Simulation summary

r2SCANh gives monoclinic Ti₄Ta₂O₁₃ in C2/c, monoclinic an average volume per atom of 10.0 Å³/atom. r2SCAN+rVV10 gives Th2Sn5N2 in I4/mmm an average volume per atom of 24.4 Å³/atom. DFT (r2SCAN) predicts that monoclinic YSc₂Zr₂N₅ in C2/m, monoclinic has an average volume per atom of 12.3 Å³/atom. DFT (r2SCAN) predicts that tetragonal Ni₃As in I4̄, tetragonal has an average volume per atom of 11.7 Å³/atom. DFT (r2SCAN) gives rhombohedral Si(BO₃)F in R3, rhombohedral an average volume per atom of 15.6 Å³/atom. DFT (r2SCAN) gives monoclinic Al₈Ti₃N₁₂ in Cm, monoclinic an average volume per atom of 10.7 Å³/atom. DFT (r2SCAN) gives monoclinic Cs₂Na₃InO₄ in P2₁/c, monoclinic an average volume per atom of 18.7 Å³/atom. DFT (r2SCAN) gives GdFeO3 in Pnma an average volume per atom of 11.5 Å³/atom. In experiments on GdFeO3 (Pnma), the volume is 11.50 Å³/atom (diffraction). DFT (r2SCAN) gives rhombohedral Fe₈Sn in R3̄, rhombohedral an average volume per atom of 12.6 Å³/atom. DFT (r2SCAN) gives hexagonal TaVN₂ in P6̄m2, hexagonal an average volume per atom of 9.7 Å³/atom. DFT (r2SCAN) gives orthorhombic K₂BiVO₆ in P2₁2₁2₁, orthorhombic an average volume per atom of 16.9 Å³/atom. r2SCAN+rVV10 gives Cd3Se4 in C222 an average volume per atom of 26.3 Å³/atom. DFT (r2SCAN) predicts that monoclinic Y₂Zr₃Ru₂ in C2/c, monoclinic has an average volume per atom of 23.2 Å³/atom. DFT (r2SCAN) gives orthorhombic NaCdSb in Pbca, orthorhombic an average volume per atom of 26.7 Å³/atom. r2SCAN+rVV10 predicts that rhombohedral TlScS₂ in R3̄m, rhombohedral has an average volume per atom of 22.9 Å³/atom. vdW-DF-cx gives tellurobismuthite (Bi₂Te₃) an average volume per atom of 33.9 Å³/atom. Measurements on Bi2Te3 (R-3m) find a volume of 33.87 Å³/atom (diffraction).